Simulation summary

BiSbSeTe2 in R3m by PET-MAD-S 1.6+D3(BJ) (machine-learned potential) => arithmetic mean of the Voigt and Reuss shear moduli 17.25 GPa, E_VRH 43.91 GPa, C11 65.40 GPa, C12 20.85 GPa, C13 22.15 GPa, C33 38.25 GPa
cubic BaSnO3 in Pm-3m by DFT-PBEsol => arithmetic mean of the Voigt and Reuss shear moduli 96.43 GPa, E_VRH 238.7 GPa, C11 284.9 GPa, C12 84.88 GPa, C44 94.11 GPa, Poisson's ratio (Voigt–Reuss–Hill average) 0.237 [experiment: shear modulus 99.9 GPa (polycrystal, 95% dense, ultrasonic pulse-echo), Young's modulus 244 GPa (cubic, ceramic, 298 K, about 95% dense), Poisson's ratio 0.22 (cubic, ceramic, 298 K, about 95% dense, derived from measured E and G)]
CsLi2AuS2 in C2/m by PET-OMat-S (machine-learned potential) => arithmetic mean of the Voigt and Reuss shear moduli 5.38 GPa, E_VRH 13.73 GPa, highest phonon frequency at q = 0 for the cell used in the calculation 578.3 1/cm, Poisson's ratio (Voigt–Reuss–Hill average) 0.275, longitudinal wave velocity of the polycrystalline aggregate 2.237 km s⁻¹, shear sound speed (polycrystalline) 1.246 km s⁻¹
Hf4C3N in Pm-3m by SevenNet-0 (machine-learned potential) => arithmetic mean of the Voigt and Reuss shear moduli 143.6 GPa, E_VRH 363.2 GPa, ΔH_mix relative to HfN (Fm-3m) and HfC (Fm-3m) -39.43 meV/atom, Poisson's ratio (Voigt–Reuss–Hill average) 0.265, longitudinal wave velocity of the polycrystalline aggregate 5.909 km s⁻¹, shear sound speed (polycrystalline) 3.342 km s⁻¹